Calculated properties

Compound; Symmetry; Theory; Remark; Calculated E_g^dir [eV]; experiment
Cu1 O4 S1; Pnma, #62; r2SCAN; -; 1.27; -
tetragonal spinel LiZnNbO4; P4_322, #95; revPBE; -; 3.00; -
Cl3 Cs1 In1; I4/m, #87; r2SCAN+D4; -; 2.30; optical gap 3.0 eV (charge-ordered distorted double perovskite, 300 K, optical absorbance)
Pt1 Se2; P-3m1, #164; HSE06; it relaxed far from the starting structure; 1.74; -